DFT results

Within GW (G0W0 from PBE), matlockite-type BaFCl (space group P4/nmm) (+2.4% biaxial strain in the (001) plane) is found to have a computed smallest direct gap of 8.161 eV.

Within PET-OMat-S (machine-learned potential), HfV$_{3}$O$_{8}$ (space group Cm, no. 8) is found to have a lowest optical phonon at the zone centre (negative if imaginary) of -175.8 cm⁻¹.

wurtzite MgO (space group P63mc) was studied in DFT (LDA), where its computed smallest direct gap equals 3.541 eV. Measurements on MgO (Fm-3m) find a band gap of 7.7 eV (direct, optical).

Within DFT-PBE, a 2D sheet of germanium monosulfide is found to have an ionization potential of 5.09 eV.

orthorhombic magnesium silicon nitride (space group Pna2$_{1}$, no. 33) (+2% uniaxial strain parallel to [100]) was studied in SevenNet-l3i5 (machine-learned potential), where its energy relative to the unstrained cell equals 3.231 meV/atom and its uniaxial stress, positive in tension equals 4.806 GPa.

Ga$_{5}$AlP$_{5}$As (space group Cm, no. 8) (at 1.5 GPa) was studied in HSE06@PBE, where its computed smallest direct gap equals 1.618 eV.

Within PET-OMat-S (machine-learned potential), ordered Ga$_{0.5}$Al$_{0.5}$As$_{0.25}$Sb$_{0.75}$ (space group R3m, no. 160) (-2.25% uniaxial strain parallel to [0001]) is found to have a lowest optical phonon at the zone centre (negative if imaginary) of 35.95 cm⁻¹.

Within DFT-PBE, wurtzite gallium nitride is found to have a computed smallest direct gap of 1.725 eV. Experimentally, it has a band gap of 3.39 eV (2H, 300 K).

ordered Si$_{0.5}$Ge$_{0.5}$ (space group P2$_{1}$, no. 4) was studied in DFT-PBEsol, where its computed smallest direct gap equals 0.786 eV.

Within RPBE, Sc$_{3}$GaC (space group Pm$\bar{3}$m, no. 221) (remark: doubtful) is found to have a density of states within about 0.2 eV of the Fermi level of 0.159 states/eV per atom.

Within DFT-PBEsol, ordered MnS$_{0.5}$Se$_{0.5}$ (space group P$\bar{6}$m2, no. 187) (at 4 GPa) is found to have a volume of 13.2 Å³ per atom.

LiZnAuSn (space group F$\bar{4}$3m, no. 216) (at 6 GPa) was studied in DFT-r2SCAN, where its density of states within about 0.2 eV of the Fermi level equals 0.195 states/eV per atom and its mean Fermi velocity equals 11.38 10⁵ m/s.

MgGeN2 (space group R3m) (+2% biaxial strain in the (0001) plane, other dimensions held) was studied in DFT-PBE, where its lowest optical phonon at the zone centre (negative if imaginary) equals 159.2 cm⁻¹.

potassium aurate (space group Cmcm, no. 63) was studied in GLLB-SC, where its computed smallest direct gap equals 3.381 eV.

tantalum nitride (space group I4$_{1}$md, no. 109) (-2% (001) biaxial strain) was studied in DFT-PBE, where its computed band gap equals 0.47 eV. Experimentally, unstrained TaN (ε, hexagonal B35) has a band gap of 0 eV (a metal, no gap).

Sn3GeSi2N8 (space group Pm) (+0.75% uniaxial strain along [010]) was studied in DFT-PBE, where its computed band gap equals 1.05 eV.

Within DFT-PBEsol, TaTiIr$_{4}$ (space group F$\bar{4}$3m, no. 216) is found to have a formation energy of -0.28 eV per atom.

Within DFT-PBEsol, TiTaRu$_{2}$ (space group P4/mmm, no. 123) (+0.5% uniaxial strain parallel to [001]) is found to have a mean transverse strain of -0.201 %.

Within PET-OMAD-S (machine-learned potential), ordered GeTe$_{0.5}$Se$_{0.5}$ (space group Pmc2$_{1}$, no. 26) (remark: doubtful: it includes the strain energy of another functional's geometry) is found to have a formation energy of -0.10 eV per atom.

Within DFT-PBEsol, ordered NiGe$_{0.5}$Si$_{0.5}$ (space group Pmn2$_{1}$, no. 31) (-0.75% uniaxial strain parallel to [001]) is found to have a volume of 12.4 Å³ per atom.

TaGa$_{2}$ (space group P6/mmm, no. 191) was studied in SCAN, where its computed band gap equals 0.00 eV.

Within rev-vdW-DF2, PbSn3O4 (space group Cm) is found to have a shortest distance from Sn to its first shell of neighbours of 2.124 Å and a longest distance from Sn to its first shell of neighbours of 2.478 Å.

alpha-tin monosulfide (+2.4% (100) biaxial strain) was studied in HSE06@PBE, where its computed smallest direct gap equals 1.670 eV. In the lab, unstrained SnS (orthorhombic puckered-layer (Pmcn), Pnma) shows a smallest direct gap of 1.28 eV (300 K, polarized reflection/transmission).

Within DFT-PBEsol, ordered Ga$_{0.5}$Al$_{0.5}$As (space group Cm, no. 8) (+1.5% strain along [100], no Poisson relaxation) is found to have a mean distance to the nearest neighbour of 2.469 Å, a shortest distance from Ga to its first shell of neighbours of 2.473 Å and a longest distance from Ga to its first shell of neighbours of 2.491 Å.